Simulation summary

According to PET-OMAD-S (machine-learned potential), In2SbS (#123) (remark: without LO-TO splitting) has a highest Γ-point phonon frequency of 184 cm⁻¹.

At the PET-OMat-S (machine-learned potential) level, ReMoB2 (Amm2) (on the lattice of ReCrB2) (remark: without LO-TO splitting) shows a highest Γ-point phonon frequency of 769 cm⁻¹.

At the PBEsol level, CuF3 (copper trifluoride) (#182) (-3% biaxial strain in (10-10), no Poisson relaxation) (remark: without LO-TO splitting) shows a highest Γ-point phonon frequency of 560 cm⁻¹.

At the SevenNet-0 (machine-learned potential) level, calcium lanthanum niobium oxide (Ca2LaNbO6) (#12) (remark: without LO-TO splitting) shows a highest Γ-point phonon frequency of 709 cm⁻¹.

According to r²SCAN, ordered CaCu2Te1.5Se0.5 (#8) (1.5 GPa) (remark: without LO-TO splitting) has a highest Γ-point phonon frequency of 211 cm⁻¹.

According to vdW-DF2, lanthanum copper oxide (LaCuO2) (#51) (remark: without LO-TO splitting) has a highest Γ-point phonon frequency of 559 cm⁻¹. Experimentally, LaCuO2 (3-layer polytype, R-3m) has a highest zone-centre phonon of 652 cm⁻¹ (powder, Raman).

According to r²SCAN, CaIr2SiSn (I4mm) (remark: without LO-TO splitting) has a highest Γ-point phonon frequency of 385 cm⁻¹.

At the SevenNet-l3i5 (machine-learned potential) level, Hf3NbC2N2 (#187) (remark: without LO-TO splitting) shows a highest Γ-point phonon frequency of 683 cm⁻¹.

According to rVV10, SiTe2 (silicon ditelluride) (#72) (6 GPa) (remark: without LO-TO splitting) has a highest Γ-point phonon frequency of 368 cm⁻¹.

According to PET-OMat-S (machine-learned potential), strontium gold copper germanide (SrAuCuGe2) (#119) (+2.25% biaxial strain in (001), no Poisson relaxation) (remark: without LO-TO splitting) has a highest Γ-point phonon frequency of 187 cm⁻¹.

According to PBEsol, Ag2HgGeS2Te2 (#5) (-1.5% axial strain in the [010] direction) (remark: without LO-TO splitting) has a highest Γ-point phonon frequency of 347 cm⁻¹.

At the HSE06 level, wurtzite zinc(II) oxide (#186) ((10-10)-plane biaxial strain: +2.4%) (remark: without LO-TO splitting) shows a highest Γ-point phonon frequency of 534 cm⁻¹. Experiment gives unstrained ZnO (P63mc) a highest zone-centre phonon of 551.7 cm⁻¹ (single crystal, 10 K, inelastic neutron scattering).

According to r2SCAN+D3(BJ), orthorhombic antimony(III) selenide ((100)-plane biaxial strain: -2%) (remark: without LO-TO splitting) has a highest Γ-point phonon frequency of 232 cm⁻¹. As measured, Sb2Se3 (Pnma) has a highest zone-centre phonon of 213 cm⁻¹ (at 300 K, by Raman spectroscopy, on a single crystal).

According to r²SCAN, Ag4SiGeO6 (Cm) (remark: without LO-TO splitting) has a highest Γ-point phonon frequency of 960 cm⁻¹.

At the PBEsol level, ordered MgSe0.5Te0.5 (#122) (3 GPa) (remark: without LO-TO splitting) shows a highest Γ-point phonon frequency of 323 cm⁻¹.

According to EAM (force field), the Ti-Ni-Cu compound TiNiCu (#63) (remark: doubtful: it relaxed to a cell whose proportions differ from the given one's by over 8%; without LO-TO splitting) has a highest Γ-point phonon frequency of 309 cm⁻¹.

According to vdW-DF-cx, zincblende indium(III) phosphide (under +1.8% shear between [001] and [110]) (remark: without LO-TO splitting) has a highest Γ-point phonon frequency of 299 cm⁻¹. Measurements on unstrained InP (zinc blende, F-43m) find a highest zone-centre phonon of 305 cm⁻¹ (single crystal, 300 K, Raman scattering).

According to HSE06, Na2MoO2Se2 (#15) (same cell size and shape as Na2MoO2S2) (remark: doubtful: it relaxed to a cell whose proportions differ from the given one's by over 8%; without LO-TO splitting) has a highest Γ-point phonon frequency of 937 cm⁻¹.

At the r2SCAN+D3(BJ) level, HgSe (mercuric selenide) (#62) (-2.25% biaxial strain in (100), no Poisson relaxation) (remark: without LO-TO splitting) shows a highest Γ-point phonon frequency of 205 cm⁻¹. When unstrained HgSe (F-43m) is measured, the highest zone-centre phonon is 132 cm⁻¹ (far-infrared reflectivity).

At the HSE06 level, YLaSi2 (Amm2) (remark: without LO-TO splitting) shows a highest Γ-point phonon frequency of 325 cm⁻¹.

According to rVV10, HfSnSe2Te2 (#164) (-1.2% axial strain in the [0001] direction) (remark: without LO-TO splitting) has a highest Γ-point phonon frequency of 222 cm⁻¹.

According to GAM, Cu2ZnSnSe4 (I-42m) (remark: without LO-TO splitting) has a highest Γ-point phonon frequency of 205 cm⁻¹. Measurements on Cu2ZnSnSe4 (I-4) find a highest zone-centre phonon of 236 cm⁻¹ (powder, Raman).

According to LDA, lead telluride (PbTe3) (#123) (same cell size and shape as SnTe3) (remark: without LO-TO splitting) has a highest Γ-point phonon frequency of 149 cm⁻¹.

According to PET-MAD-S 1.6 (machine-learned potential), the Ti-W-Pt-Al compound TiWPtAl3 (#38) (remark: without LO-TO splitting) has a highest Γ-point phonon frequency of 384 cm⁻¹.